Calculated properties

PdNi3GeSi (Pmma), at 3 GPa by PBE => lattice constant a 4.980 Å, lattice constant b 3.685 Å, lattice constant c 8.108 Å, density 8.553 g/cm³, mean distance to the nearest neighbour 2.380 Å, shortest distance from Pd to its first shell of neighbours 2.421 Å
FeGa2Te4 (P-42m) by HSEsol (remark: not the ground state) => net moment 0.57 μB per atom
ZnSnO3 (#155), biaxially strained by +2% in the (0001) plane by PBEsol => calculated smallest direct gap 1.121 eV [experiment: unstrained ZnSnO3 (R-3): band gap 3.7 eV (powder, optical absorption)]
K2Te (Fm-3m) by r2SCAN+D3(BJ) => volume 44.5 Å³ per atom [experiment: volume 45.15 Å³/atom (diffraction)]
TaNbO5 (#11), -1.2% uniaxial strain parallel to [010] by PBEsol => calculated band gap 2.14 eV
NaMoC3 (#221) by PET-MAD-S 1.6 (machine-learned potential) => shear modulus (Hill average) 48.69 GPa, Young's modulus (Hill average) 131.0 GPa, elastic constant C11 402.4 GPa, elastic constant C12 10.55 GPa, elastic constant C44 8.57 GPa, Poisson's ratio (Hill average) 0.345
wurtzite ZnSe (P63mc) by vdW-DF-cx => calculated smallest direct gap 1.397 eV [experiment: band gap 2.8 eV (wurtzite, 0 K, direct)]
Pb3S2Se (C2/m), +1.5% shear strain between [001] and [010] by PET-OMat-S (machine-learned potential) => energy relative to the unstrained cell 0.280 meV/atom, shear stress 0.217 GPa
LiInW2O8 (C2/c), +4.5% shear strain between [100] and [010] by revPBE => calculated smallest direct gap 3.243 eV
zinc blende FeN by PBE (remark: doubtful) => density of states within about 0.2 eV of the Fermi level 0.665 states/eV per atom, mean Fermi velocity 3.588 10⁵ m/s
K4ZnP2 (#166), biaxially strained by +0.5% in the (0001) plane by PBEsol (remark: doubtful) => mean electronic relative permittivity 4.735, long-wavelength refractive index (mean over directions) 2.176
Na2ZrWCl6 (#164) by PBE => volume 26.0 Å³ per atom
ordered In0.5Ga0.5Se, 2D form by HSE03 => calculated band gap 2.40 eV
ordered In0.5Ga1.5O3 (#146), +2.4% [0001] uniaxial strain, lateral dimensions fixed by PBE (remark: without LO-TO splitting) => top optical phonon 605 cm⁻¹
zinc-blende GaP (F-43m) by PBE => calculated band gap 1.58 eV [experiment: band gap 2.26 eV (cubic, 300 K)]
IrCo3GeSi3 (#146) by PBEsol => volume 11.6 Å³ per atom